{"formula": "CuIn6Sb2", "sg": "P-62c", "xc": "DFT (r2SCAN)", "density ρ [g/cc]": 7.063, "mean distance to the closest neighbouring atom [Å]": 2.930, "lattice parameter a [Å]": 7.980, "cell length c [Å]": 8.491}
{"formula": "TaFe", "sg": "Pm-3m", "case": "all spins aligned parallel", "xc": "WC", "net magnetization [μ_B/atom]": 0.47}
{"formula": "MnPt₂Sb", "sg": "I4/mmm", "xc": "DFT (PBEsol)", "remark": "without LO-TO splitting", "maximum zone-center phonon frequency (no LO-TO splitting) [1/cm]": 184}
{"formula": "Co₂Pd₂GeSi", "sg": "P4mm", "xc": "DFT (r2SCAN)", "remark": "doubtful", "lowest optical phonon frequency at Γ (imaginary shown as negative) [1/cm]": -449.2}
{"formula": "Ga4AlN2P3", "sg": "R3m", "case": "at 10 GPa", "xc": "DFT (r2SCAN)", "cell volume per atom [Å³ per atom]": 15.1}
{"formula": "Sc₆AlN₇", "sg": "I4/mmm", "case": "at p = 4.5 GPa", "xc": "DFT (r2SCAN)", "cell volume per atom [Å³ per atom]": 10.9}
{"formula": "ferric antimonate", "sg": "I4₁md", "case": "spin-restricted", "xc": "SCAN", "remark": "doubtful: it includes the strain energy of another functional's geometry", "ΔE relative to the FM-initialized calculation [meV per Fe atom]": 361.3}
{"formula": "zircon-type lutetium vanadate", "case": "uniaxial strain ε = -1% along [110]", "xc": "SevenNet-0 (machine-learned potential)", "E_strain [meV atom⁻¹]": 0.317, "uniaxial stress σ (positive in tension) [GPa]": -0.770}
{"formula": "CuCd₂AlTe₄", "sg": "I-42m", "xc": "DFT (PBEsol)", "remark": "without LO-TO splitting", "maximum zone-center phonon frequency (no LO-TO splitting) [1/cm]": 296}
{"formula": "RbKZnTe", "sg": "F-43m", "xc": "optB88-vdW", "ΔEf [eV per atom]": -0.71}
{"formula": "Ba₄PbBr₁₀", "sg": "I4/m", "xc": "GLLB-SC", "electron effective mass m* [m0]": 1.61}
{"formula": "AuCoO₂", "sg": "P6₃/mmc", "xc": "HISS+SOC", "calculated band-gap energy [eV]": 1.74}
{"formula": "titanium disulphide", "sg": "Pa-3", "xc": "HSE06+D3(BJ)", "density of states within about 0.4 eV of the Fermi energy [states/eV per atom]": 0.236}
{"formula": "Y₃SiN", "sg": "Cmcm", "xc": "DFT (PBEsol)", "cell volume per atom [Å³ per atom]": 20.2}
{"formula": "Ge₂S₂SeTe", "sg": "Cm", "case": "at p = 1 GPa", "xc": "rev-vdW-DF2", "cell volume per atom [Å³ per atom]": 22.2}
{"formula": "Nb₂Mo₃", "sg": "R-3m", "xc": "DFT-LDA", "cell volume per atom [Å³ per atom]": 15.8}
{"formula": "chalcopyrite silver aluminum disulfide", "sg": "I-42d", "xc": "hybrid DFT (HSE06)", "calculated Eg (direct) [eV]": 3.182, "total-energy difference E − E_Ama2 [meV atom⁻¹]": -113.4, "expt.": "band gap 3.19 eV (single crystal, 300 K, thermoreflectance)"}
{"formula": "Ti₃C₂Si MAX phase", "xc": "hybrid DFT (HSE06)", "cell volume per atom [Å³ per atom]": 11.8, "expt.": "volume 11.96 Å³/atom (diffraction)"}
{"formula": "Rb₃CrTe₄", "sg": "I-43m", "case": "(001) biaxial strain, ε = -0.5%", "xc": "HSE12s", "largest on-site spin moment [Bohr magnetons]": 3.270}
{"formula": "Ag₃Cu₄", "sg": "I4/mmm", "case": "(001) biaxial strain, ε = -3%", "xc": "DFT (PBEsol)", "calculated band-gap energy [eV]": 0.00}
{"formula": "ZrNbNi2Ge2", "sg": "Pmn21", "xc": "DFT (PBEsol)", "density of states within about 0.4 eV of the Fermi energy [states/eV per atom]": 0.558}
{"formula": "BaZrPbO₅", "sg": "C2/c", "case": "(100) biaxial strain, ε = +0.5%", "xc": "hybrid DFT (HSE06)", "cell volume per atom [Å³ per atom]": 16.9}
{"formula": "zinc blende cadmium(II) sulfide", "xc": "r²SCAN+SOC", "electron effective mass m* [m0]": 0.15, "expt.": "CdS (wurtzite, P63mc): electron mass 0.205 m_e (single crystal, exciton magneto-absorption)"}
{"formula": "ZrTiVS6", "sg": "Cm", "case": "on the lattice of ZrTiVSe6", "xc": "HSE06+D3(BJ)", "largest on-site spin moment [Bohr magnetons]": 1.049}
{"formula": "PbZn₂SnSe₄", "sg": "Pmmm", "xc": "PET-OMat-S (machine-learned potential)", "lowest optical phonon frequency at Γ (imaginary shown as negative) [1/cm]": -89.48}
{"formula": "Ni6PtPd", "sg": "Fm-3m", "xc": "WC", "net magnetization [μ_B/atom]": 0.57}
{"formula": "FeCr2SnO6", "sg": "R3", "xc": "DFT (PBEsol)", "density of states within about 0.2 eV of the Fermi energy [states/eV per atom]": 0.503, "spin polarisation in the vicinity of the Fermi level [%]": 98.99, "largest on-site spin moment [Bohr magnetons]": 3.507}
{"formula": "Na₂BrI", "case": "2D slab, at the lattice parameters of Ag₂BrI", "xc": "PBEsol+D3(BJ)+U", "remark": "doubtful", "ionisation energy [eV]": 5.93}
{"formula": "SrP₂PtO₆", "sg": "R-3m", "xc": "DFT (r2SCAN)", "cell volume per atom [Å³ per atom]": 12.8}
{"formula": "Sc2Pt9Ga", "sg": "P4/mmm", "xc": "MACE-MPA-0 (machine-learned potential)", "elastic stiffness coefficient c44 [GPa]": 97.98, "Poisson's ratio from the Hill-averaged bulk and shear moduli": 0.330, "longitudinal wave velocity of the polycrystalline aggregate [km s⁻¹]": 4.244, "transverse sound velocity vt of the polycrystalline aggregate [km s⁻¹]": 2.137, "Debye temperature from elastic wave velocities [K]": 283.5}
{"formula": "InGa3P2As2", "sg": "R3m", "case": "at 8 GPa", "xc": "PET-OMAD-S (machine-learned potential)", "elastic stiffness coefficient c44 [GPa]": 28.47, "Poisson's ratio from the Hill-averaged bulk and shear moduli": 0.350, "longitudinal wave velocity of the polycrystalline aggregate [km s⁻¹]": 5.214, "transverse sound velocity vt of the polycrystalline aggregate [km s⁻¹]": 2.506, "Debye temperature from elastic wave velocities [K]": 305.9}
{"formula": "H4NiNBr3", "sg": "P63", "xc": "LAK", "net magnetization [μ_B/atom]": 0.22}